{"compound": "TaSi3C2Ge2", "space_group": "#6", "method": "SevenNet-l3i5 (machine-learned potential)", "remark": "without LO-TO splitting", "top zone-centre optical mode [cm-1]": 822}
{"compound": "Ni6Fe5Mn", "space_group": "#123", "method": "MACE-MPA-0 (machine-learned potential)", "remark": "without LO-TO splitting", "top zone-centre optical mode [cm-1]": 254}
{"compound": "InTe", "space_group": "#160", "method": "PET-OMAD-S+D3(BJ) (machine-learned potential)", "remark": "without LO-TO splitting", "top zone-centre optical mode [cm-1]": 206}
{"compound": "CsCl-type AlSc", "method": "PET-OMat-S (machine-learned potential)", "remark": "without LO-TO splitting", "top zone-centre optical mode [cm-1]": 278}
{"compound": "MoSi2-type AlAu2", "system": "-3% uniaxial strain along [001]", "method": "EAM (force field)", "remark": "without LO-TO splitting", "top zone-centre optical mode [cm-1]": 238}
{"compound": "Mg2SiO4", "space_group": "#227", "method": "PBEsol", "remark": "without LO-TO splitting", "top zone-centre optical mode [cm-1]": 810, "experimental value": "highest zone-centre phonon 834 cm⁻¹ (Raman)"}
{"compound": "Ga3InSb2P6", "space_group": "#115", "method": "PET-OMAD-S (machine-learned potential)", "remark": "without LO-TO splitting", "top zone-centre optical mode [cm-1]": 369}
{"compound": "SiSn", "space_group": "#51", "method": "PBEsol", "remark": "without LO-TO splitting", "top zone-centre optical mode [cm-1]": 409}